formula  symmetry  case  functional  remark  result  measured
pyrite copper disulfide  -  started as Pa-3  PBE+D3(BJ)  -  DOS within ~0.4 eV of EF 0.472 states/eV per atom  -
wurtzite HgTe  P63mc  on the lattice of CdTe  PET-MAD-S 1.6+D3(BJ) (machine-learned potential)  -  VRH shear modulus G 12.96 GPa; VRH Young's modulus 35.44 GPa; C11 63.22 GPa; C12 39.10 GPa; C13 29.53 GPa; C33 78.19 GPa  unstrained HgTe (F-43m): shear modulus = 14.7 GPa, Young's modulus = 39.4 GPa (290 K, Hill average from single-crystal stiffnesses)
HgZnSeTe  No. 160  +2% uniaxial strain along [11-20], other dimensions held  DFT-PBE  -  lowest zone-center optical phonon frequency (negative if imaginary) 30.01 cm-1  -
CdMgSSe  P3m1  +1.5% uniaxial strain along [1-100]  PBE+D4  -  theoretical direct gap Eg,dir 1.160 eV  -
MoWO6  P4mm  -3.6% uniaxial strain along [110]  GW (G0W0 from PBE)  doubtful: the cells may differ in a second way, such as a distortion that only some of them made, so their differences needn't come from the stated change  theoretical bandgap 1.1 eV  -
BAlN2  No. 115  -1.5% biaxial strain in the (001) plane  DFT-PBEsol  -  strain-induced change in total energy 6.305 meV/atom; ⟨σ∥⟩ (tension positive) -7.825 GPa  -
BaSrTi2O6 (BST50)  No. 123  -1.2% uniaxial strain along [100]  DFT-PBEsol  doubtful  hole conductivity effective mass (directional harmonic mean) 1.160 m₀  -
Si3GePd2  F222  -  PET-OMat-S (machine-learned potential)  doubtful: it relaxed to a cell whose proportions differ from the given one's by over 8%; without LO-TO splitting  maximum zone-center phonon frequency (no LO-TO splitting) 415 cm-1  -